Simulation summary

## ordered SnS0.2Te0.8 in R-3m, -1% isotropic strain within the (10-10) plane
PBEsol results
volume: 29.1 Å³/atom

## GaAl4BAs6 in P3m1
GFN1-xTB (tight binding) results
volume: 20.6 Å³/atom

## Ir2AgCu4 in R3m
SevenNet-0 (machine-learned potential) results
volume: 13.7 Å³/atom

## L12-ordered CoPt3, +1.5% [110] uniaxial strain
r²SCAN results
volume: 14.6 Å³/atom
observed: unstrained CoPt3 (Pm-3m): volume = 14.06 Å³/atom (diffraction)

## SrCuTeO6 in P-31c
PBEsol results
volume: 13.5 Å³/atom

## V3Al in P6_3/mmc
MACE-MPA-0 (machine-learned potential) results
volume: 14.0 Å³/atom

## YAuPb in P6_3/mmc
HSE06 results
volume: 24.5 Å³/atom
observed: YAuPb (F-43m): volume = 25.39 Å³/atom (diffraction)

## La2SiBr2 in R-3m
r2SCAN+rVV10 results
volume: 33.4 Å³/atom